Computed values

Mg2AlTaN4 [No. 7], (010) facet / r2SCAN meta-GGA / surface energy 1.57 J/m2
La2SnO2S2 [No. 166] / r2SCAN meta-GGA / density 5.47 g/cm³ / energy above competing phases 49 meV/atom / cohesive energy 5.81 eV/atom
ScInS2 [R-3m] / r2SCAN+rVV10 / energy of formation -1.52 eV/atom
Zn2SnSiN4 [No. 31] / DD-r2SCANH with spin-orbit coupling / calculated band gap 2.96 eV
Zr6NbN8 [No. 225] / DFT (PBEsol) / density 6.83 g/cm³ / energy above competing phases 16 meV/atom / states at Fermi level 0.28 per eV per atom
MoSI [No. 216] / r2SCAN meta-GGA / volume 23.9 Å³/atom
SnONH [Pnma] / HSE06+D3 / calculated band gap 2.64 eV
CdAl2S4 [Cmcm] / HSE06 hybrid DFT / calculated least direct gap 3.55 eV; vs experiment: CdAl2S4 (I-4): optical gap = 3.94 eV (assuming a direct transition, at 85 K, from optical transmittance and reflectance, on a single crystal)
Cu2SiS3 [No. 44], temperature: 300 / Boltzmann equation in r2SCAN / mean lattice thermal conductivity in r2SCAN at 300 K 6.4 W/(m K) / lattice thermal conductivity in its worst direction at 300 K by the Boltzmann equation in r2SCAN 5.83 W/(m K) / ratio of the best direction's lattice thermal conductivity to the worst's at 300 K by the Boltzmann equation in r2SCAN 1.23 / mean width of the phonons, as a share of their frequency, at 300 K by the Boltzmann equation in r2SCAN 3.43 % / share of the lattice thermal conductivity that is tunnelling between modes at 300 K by the Boltzmann equation in r2SCAN 2.31 %; vs experiment: Cu2SiS3 (high-temperature form, Cmc21): thermal conductivity = 2.3 W/(m K) (300 K)
K2Na6PdGa [No. 129] / r2SCAN meta-GGA / density 1.67 g/cm³ / energy above competing phases 22 meV/atom / cohesive energy 1.63 eV/atom / states at Fermi level 0.46 per eV per atom
CrTaN2 [P63/mmc] / DFT (PBEsol) / density 11.30 g/cm³ / energy above competing phases 94 meV/atom / states at Fermi level 0.15 per eV per atom
MgSi9C9 [No. 156], (10-11) facet / DFT (PBEsol) (remark: may be polar) / surface energy 3.43 J/m2
TaFeCo4 [No. 123] / r2SCAN meta-GGA / density 10.57 g/cm³ / cohesive energy 5.33 eV/atom / states at Fermi level 0.643 per eV per atom
Sc3GeSe2 [No. 71], (010) facet / r2SCAN meta-GGA / work function 3.32 eV
Cu3NiPd2O6 [No. 53] / r2SCAN meta-GGA / energy of formation -0.78 eV/atom
Tm2TeS2 [No. 71] / r2SCAN+rVV10 (remark: 4f moments left out) / net moment 0.00 μB/atom
W5Pd2Si10Bi2 [No. 139] / r2SCAN meta-GGA / calculated band gap 0.00 eV
Tb2PS [No. 166] / r2SCAN meta-GGA / shear modulus 63 GPa / Young's modulus 155 GPa
mercurous tungstate (Hg2WO4) [No. 7] / r2SCAN with independent particles and HSE06's gap / Abbe number 13.0 / spread of the onset of absorption between polarisations 0.29 eV / electronic permittivity by independent particles 5.59 / limiting solar efficiency of a film 500 nm thick 1.2 % / absorption coefficient at 589 nm 0.00 per μm
Ti4Nb4C5N3 [No. 166] / r2SCAN meta-GGA / bulk modulus 296 GPa
La3GaO6 [No. 36] / r2SCAN meta-GGA / energy of formation -3.34 eV/atom
Pt4ZnB2 [No. 164] / r2SCAN meta-GGA / volume 13.0 Å³/atom
Ge3SiS8 [P21/m] / r2SCAN+rVV10 (remark: relaxed again to a c axis 7% longer than its try's; without LO-TO splitting) / top optical phonon 549 cm-1
ZnSn7O8 [R3] / HSE06, on the structure from r2SCAN+rVV10 / electronic permittivity in HSE06 5.82